Within PBEsol, orthorhombic Pt3Ga [Fmmm] is found to have a volume of 14.9 Å^3/atom. In experiments on Pt3Ga (P4/mbm), the volume is 14.76 Å³/atom (diffraction). tetragonal LiSr2NSe [P4/mmm] was studied in CAM-B3LYP, where its theoretical VBM–CBM gap equals 4.00 eV. Within HSE06, tetragonal BeCd3S4 [I-42m] is found to have a theoretical direct gap Eg,dir of 2.738 eV. trigonal MgCd5S2Te4 [P3m1] (at 1.5 GPa) was studied in PBEsol, where its volume equals 29.7 Å^3/atom.